Computed values

RbMgAgTe$_2$ (space group I$\bar{4}$m2, #119) (-0.5% [001] uniaxial strain) was studied in r2SCAN (remark: without LO-TO splitting), where its highest optical phonon frequency at Γ equals 251 cm-1.

RbZnAs (space group P4/nmm) was studied in N12 (remark: without LO-TO splitting), where its highest optical phonon frequency at Γ equals 209 cm-1.

CsGeO$_6$I (space group P312, #149) was studied in r2SCAN (remark: doubtful), where its orientationally averaged effective hole mass (harmonic average) equals 2.868 m_e.

Sc$_2$GaN$_3$ (space group I4/mmm, #139) ((001) plane strained biaxially by +2%) was studied in HSE06, where its computed minimum direct band gap equals 1.604 eV and its direction-averaged in-plane stress σ$_{ip}$ (positive for tension) equals 6.598 GPa.

Mg$_3$CdPd$_6$Si$_2$ (space group R3m, #160) was studied in BEEF-vdW, where its formation energy equals -0.6 eV per atom.

ordered Pd$_4$Te$_{0.5}$S$_{0.5}$ (space group P$\bar{4}$, #81) ((001) plane strained biaxially by -0.8%) was studied in PBEsol (remark: without LO-TO splitting), where its highest optical phonon frequency at Γ equals 292 cm-1.

As measured, Li2ZnI4 (Pnma) has a volume of 31.79 Å³/atom (diffraction). Li2ZnI4 (space group Cmmm) was studied in PBEsol, where its V/N equals 28 Å^3/atom.

HgB$_2$C$_8$N$_8$ (space group P$\bar{3}$m1, #164) was studied in HSE06+D3, where its computed E$_g$ equals 6.5 eV.